[GFN1-xTB (tight binding)] GeSi7 (space group Pm), -2.4% uniaxial strain along [001]: total energy per atom referenced to zero strain = 5.055 meV/atom, uniaxial stress (tension positive) = -3.002 GPa
[MACE-MPA-0 (machine-learned potential)] TiNbAl6 (space group C2/m): bulk modulus B0 = 142 GPa
[SCAN] Pb₅C₃Ge₂ (space group P3m1, #156), 3 GPa: calculated band gap = 0.00 eV
[DFT-PBEsol] BiSbSeTe2, sheet: lowest q = 0 optical phonon frequency ν_opt (minus sign if imaginary) = 41.85 cm-1
[DFT-PBEsol] Ba₂TiTaO₆ (space group P4/mmm, #123), ε_biax = -3% in the (110) plane, all other strains zero (remark: doubtful): total energy per atom referenced to zero strain = 36.86 meV/atom
[MACE-MPA-0 (machine-learned potential)] MgZnO₂ (space group P3m1, #156), P3m1 chemical order, 17% hetero-pairs: energy measured from that of the P3m1 ordering with an unlike-pair fraction of 33% = 2.029 meV/atom
[PET-OMat-S (machine-learned potential)] HfTiSi4 (space group F222), at 7.5 GPa: mean atomic volume = 14.5 Å³/atom
[HSE06@PBE] Cd₃ZnF₈, freestanding sheet: calculated minimum direct energy gap = 6.236 eV
[PW91] Ta₂Nb₃VN₆ (space group P3m1, #156), P3m1 chemical order, 0% hetero-pairs: DOS near EF (about ±0.4 eV) = 0.143 states/eV per atom
[SevenNet-0 (machine-learned potential)] WSiC2 (space group P63mc): polycrystalline shear modulus in the Voigt-Reuss-Hill approximation = 54.05 GPa, E_VRH = 150.4 GPa, stiffness matrix element C11 = 314.6 GPa, stiffness matrix element C12 = 174.8 GPa, stiffness matrix element C13 = 186.6 GPa, stiffness matrix element C33 = 358.2 GPa
[SCAN] HfSiO₄ (space group Cmmm, #65): mean atomic volume = 10.0 Å³/atom [measured: HfSiO4 (I41/amd): volume = 10.73 Å³/atom (diffraction)]
[PET-MAD-S 1.6 (machine-learned potential)] Mg₄SiGe (space group R3̄m, #166), biaxially strained by +1.6% in the (0001) plane (remark: without LO-TO splitting): highest optical phonon frequency at Γ = 297 cm-1
[rev-vdW-DF2] AlBN₂ (space group P6̄m2, #187): enthalpy of formation = -0.52 eV/atom
[DFT-PBE] CaWO₄ (space group I4₁/a, #88), biaxially strained by -3% in the (001) plane: calculated band gap = 4.16 eV
[DFT-PBEsol] Cd₂ZnS₂Se (space group P3m1, #156), biaxially strained by +2.25% in the (0001) plane: hole effective mass mh* harmonically averaged over directions = 0.294 mₑ, total energy per atom referenced to zero strain = 6.502 meV/atom, direction-averaged in-plane stress σip (positive for tension) = 2.067 GPa
[DFT-PBEsol] PdZnAl₆ (space group Pmmm, #47): longest Pd–neighbour distance in the first coordination sphere = 2.860 angstrom